First-principles data

formula & space group & case & method & remark & result & experiment \\
\hline
AgScS$_2$ & R-3m, no. 166 & - & r²SCAN+D3(BJ) & - & ε$_∞$ (isotropic average) 6.412; polarization-averaged long-wavelength refractive index 2.532; optical anisotropy Δn (n$_e$ − n$_o$) 0.144 & - \\
KCsH$_2$S$_2$ & Pm, no. 6 & ε$_{biax}$ = -1% in the (100) plane & optB88-vdW & - & volume per atom 26.6 A^3/atom & - \\
ZnS & P3m1, no. 156 & - & LDA & - & calculated electronic band gap 1.92 eV & ZnS (phase not stated): band gap 3.54 eV (298 K) \\
HfSiO$_4$ & P-42$_1$m, no. 113 & - & PBEsol & doubtful: two programs disagree under PBEsol & orientation-averaged phonon thermal conductivity at room temperature 5.703 W/m-K; phonon thermal conductivity κ$_{ph}$ in the plane normal to c at room temperature 6.013 W/m-K; κ$_L$ along the c axis at room temperature 5.082 W/m-K; mean κ$_{lat}$ of the monoisotopic crystal at room temperature 5.716 W/m-K & HfSiO4 (I41/amd): thermal conductivity 13.3 W/(m K) (polycrystal, 97.6% dense, 303 K, laser flash and hot disk), thermal conductivity 11 W/(m K) (polycrystal, 295 K) \\
Ag6In & C2/m & - & HSE06 & - & density of electronic states g(E) within roughly 0.4 eV on either side of the Fermi level 0.241 states/eV per atom & - \\
In$_2$AgAuCu & P3m1, no. 156 & - & MACE-MPA-0 (machine-learned potential) & - & arithmetic mean of the Voigt and Reuss shear moduli 13.18 GPa; E$_{VRH}$ 37.17 GPa; elastic tensor component C$_{11}$ 92.39 GPa; elastic tensor component C$_{12}$ 71.96 GPa; elastic tensor component C$_{13}$ 46.76 GPa; elastic tensor component C$_{33}$ 104.4 GPa & - \\
φ-In$_2$Ag & - & at 2 GPa & HISS & - & lowest optical-branch frequency at the BZ center (negative for an imaginary mode) 57.36 cm-1 & - \\
Si$_3$GeC$_6$ & Cm, no. 8 & - & vdW-DF3-opt2 & - & m$_e$* 0.48 m0 & - \\